First-principles data

In₃P₂ (space group P-3m1); SOGGA11 (remark: doubtful); density of states within about 0.2 eV of the Fermi level 0.321 states/eV per atom
Ta₂SiP₃ (space group P-4m2); LDA (remark: doubtful: it includes the strain energy of another functional's geometry); formation energy -0.70 eV/atom
Al₆WMoTi₄ (space group C2/m), uniaxial strain ε = -0.8% along [010]; r2SCAN; longest distance from W to its first shell of neighbours 2.903 Å; mean transverse strain 0.295 %
HgCd5S3Se3 (space group P3m1); LDA; volume 25.5 Å³/atom
MoSrO₄ (space group I4₁/amd); r2SCAN; density 4.089 g/cm³; mean distance to the nearest neighbour 1.893 Å; lattice constant a 7.677 Å; lattice constant c 6.824 Å; mean distance from the Sr site to its 8 nearest neighbours 2.615 Å; vs experimental value: MoSrO4 (I41/a): density 4.662 g/cm³ (298 K)
PtFeF₆ (space group R-3), at the lattice parameters of CuPtF₆; PBEsol+DMFT; largest lasting moment of a d shell in the paramagnet 3.836 μB; largest instantaneous moment of a d shell 3.864 μB
CaSb₂SnO₆ (space group R3); r2SCANh; calculated band gap 4.27 eV
IrCr₃ (space group Pm-3n); PBEsol (remark: without LO-TO splitting); highest zone-center phonon frequency 261 cm-1
HfZrMn4 (space group F-43m), -0.5% uniaxial strain along [110]; TM; density of states within about 0.2 eV of the Fermi level 0.916 states/eV per atom; spin polarisation near the Fermi level 40.48 %; largest spin moment on one atom 0.996 μB
NiMoTi₂ (space group P4/mmm); HSE06; volume 14.6 Å³/atom
AlAs (space group Pa-3), at the lattice parameters of GaAs; PET-MAD-S 1.6+D3(BJ) (machine-learned potential) (remark: without LO-TO splitting); highest zone-center phonon frequency 375 cm-1; vs experimental value: unstrained AlAs (zinc blende, F-43m): highest zone-centre phonon 363 cm⁻¹ (Raman)
Ca3Mg2Cu2P4 (space group P-3m1); PBEsol; bulk modulus 71 GPa
MnSiO₃ (space group R-3); r2SCAN; volume 9.4 Å³/atom; vs experimental value: MnSiO3 (P-1): volume 11.50 Å³/atom (diffraction)
Ti₂Ge₅C₇ (space group R3m), under biaxial strain of -2.4% in the (0001) plane; r2SCAN; strain normal to the (0001) plane 1.048 %
bcc Li, uniaxial strain ε = +1.2% along [001]; PBEsol; volume 20.2 Å³/atom; vs experimental value: unstrained Li (Im-3m): volume 21.05 Å³/atom (20 K, diffraction)
Zr₂HfSiC₄ (space group P3m1), under biaxial strain of +0.75% in the (11-20) plane; HSE06; calculated smallest direct gap 1.734 eV